First-principles data

crystal; space group; system; measured; functional; remark; result
SnO2; Fd-3m, cubic; -; -; DFT-LDA; doubtful; hole conductivity effective mass (directional harmonic mean) 3.004 m_e
NaHg2NiF7; Imma; -; -; PBE+U; -; enthalpy of formation -2.00 eV/atom
VOCl; -; nanosheet; -; r2SCAN meta-GGA; -; electron affinity (EA) 5.55 eV
HfCo6Ge3Si3; P-6m2; -; -; PET-OMat-S (machine-learned potential); -; "polycrystalline shear modulus in the Voigt-Reuss-Hill approximation 109.3 GPa; isotropic Young's modulus in the Voigt–Reuss–Hill (VRH) scheme 274.1 GPa; C11 314.3 GPa; C12 98.97 GPa; C13 100.4 GPa; C33 464.5 GPa"
AlGa2ScIn2N6; Cm, monoclinic; uniaxial strain ∥ [001]: +1%; -; GGA-PBEsol; -; "maximum distance from N to its first-shell neighbors 2.213 Å; mean ε_trans -0.310 %"
AgAlTe2; I-42d; +3% uniaxial strain along [100], other dimensions held; unstrained AgAlTe2 (chalcopyrite, I-42d): band gap = 2.35 eV; DFT-LDA; -; theoretical lowest direct bandgap 0.962 eV
WSiC2; I-42d, tetragonal; under biaxial strain of +2% in the (001) plane, other dimensions fixed; -; GGA-PBEsol; -; "mean nearest-neighbour distance 1.956 Å; smallest first-neighbour distance of silicon 1.922 Å; maximum distance from Si to its first-shell neighbors 1.922 Å"
beta-Li3N; P63/mmc, hexagonal; biaxial ε_∥ = +0.75%, (10-10) plane; unstrained Li3N (P6/mmm): static permittivity = 10.5 (in the basal plane, infrared reflectivity); DFT-LDA; -; ε(0) 12.5
Al2Ta; Fm-3m, cubic; -; -; revTPSS; -; "DOS within ~0.2 eV of E_F 1.042 states/eV per atom; average v_F 3.770 10⁵ m/s"
PtFe2Mn; Pmm2, orthorhombic; uniaxial strain ∥ [010]: -3%; -; GGA-PBE; -; "cell parameter a 3.240 Å; unit-cell parameter b 4.040 Å; c-axis length 8.168 Å; theoretical density 11.24 g/cc; mean nearest-neighbour distance 2.574 Å; smallest first-neighbour distance of iron 2.540 Å"
ZrNbSi4; C2/m; -; -; SevenNet-0 (machine-learned potential); -; "polycrystalline shear modulus in the Voigt-Reuss-Hill approximation 49.79 GPa; isotropic Young's modulus in the Voigt–Reuss–Hill (VRH) scheme 134.0 GPa; Poisson's ratio (Hill) 0.346; longitudinal sound velocity v_l (polycrystalline) 6.412 km/s; v_t (polycrystal) 3.112 km/s; Debye temperature from elastic constants 413.5 K"
TiV3O6; R3; +1% biaxial strain in the (0001) plane; -; GGA-PBEsol; -; magnetic moment 0.12 μB/atom
Sn8AuSb; C222, orthorhombic; -; -; r2SCAN meta-GGA; -; "cell parameter a 6.508 Å; unit-cell parameter b 12.59 Å; c-axis length 6.734 Å; theoretical density 7.637 g/cc; mean nearest-neighbour distance 2.931 Å; smallest first-neighbour distance of gold 2.870 Å"
InAg2Au; Fm-3m, cubic; pressurized to 12 GPa; -; GGA-PBE; -; "cell parameter a 6.505 Å; theoretical density 12.73 g/cc; mean nearest-neighbour distance 2.817 Å; smallest first-neighbour distance of silver 2.817 Å; maximum distance from Ag to its first-shell neighbors 2.817 Å; ΔV/V_0 -9.592 %"
Nb3Ta2C5; P-6m2, hexagonal; -; -; PET-MAD-S 1.6 (machine-learned potential); -; cell volume per atom 11.7 A^3/atom
Al2ScLaO6; Imm2, orthorhombic; -; -; GGA-PBEsol; -; cell volume per atom 10.2 A^3/atom